| crystal | space group | case | functional | remark | result | experiment |
|---|---|---|---|---|---|---|
| ottemannite Sn2S3 | - | -0.5% biaxial strain in the (001) plane | rVV10 | - | calculated bandgap energy 0.5 eV | unstrained Sn2S3 (Pnma): band gap 1.1 eV (single crystal, XPS and inverse photoemission) |
| trigonal Sn2CGe | P3m1, #156 | - | PET-MAD-S 1.6 (machine-learned potential) | - | volume 22 Å³ per atom | - |
| tetragonal Cd3Pt4Hg | I4/mmm, #139 | - | HSE | - | calculated bandgap energy 0.0 eV | - |
| cubic Ni2PbO4 | Fd-3m, #227 | - | r²SCAN+rVV10 | - | magnetic moment 0.6 μB/atom | - |
| orthorhombic SiGe | Fmmm, #69 | at 1 GPa | PET-OMAD-S (machine-learned potential) | without LO-TO splitting | highest-frequency Γ mode without LO–TO splitting 492 cm-1 | Si0.5Ge0.5 (diamond-type random alloy, Fd-3m): highest zone-centre phonon 490 cm⁻¹ (film, 300 K, Raman scattering) |
| CuAu-ordered CuAlSe2 | P-4m2, #115 | +1.6% uniaxial strain along [110] | r²SCAN+D3(BJ) | - | volume 21 Å³ per atom | unstrained CuAlSe2 (I-42d): volume 21.54 Å³/atom (diffraction) |
| rhombohedral MgCd2Sn2Se5 | R3m, #160 | - | PET-OMat-S (machine-learned potential) | - | elastic stiffness constant C44 27.71 GPa; Poisson's ratio from the Hill-averaged bulk and shear moduli 0.301; longitudinal sound velocity vl (polycrystalline) 3.833 km/s; polycrystalline shear wave velocity 2.046 km/s; Debye temperature derived from elastic moduli 233.2 K | - |
| hexagonal V4GePN2 | P-6m2, #187 | - | PET-OMat-S (machine-learned potential) | without LO-TO splitting | highest-frequency Γ mode without LO–TO splitting 566 cm-1 | - |
| HBr phase III | Cmc21, #36 | at 1 GPa | HSE06+D3 | - | calculated bandgap energy 6.0 eV | - |
| trigonal ZnHfN2 | P3m1, #156 | +3% uniaxial strain along [0001] | PET-MAD-S 1.6 (machine-learned potential) | - | volume 12 Å³ per atom | - |
| Pt3Au2Cu | P-3m1 | - | OFR2 | - | DOS within ~0.2 eV of EF 0.547 states/eV per atom | - |
| orthorhombic GeSiO4 | Cmmm, #65 | +3% shear strain between [001] and [100] | DFT-LDA | - | total energy per atom referenced to zero strain 5.285 meV per atom; shearing stress (τ) 6.725 GPa | - |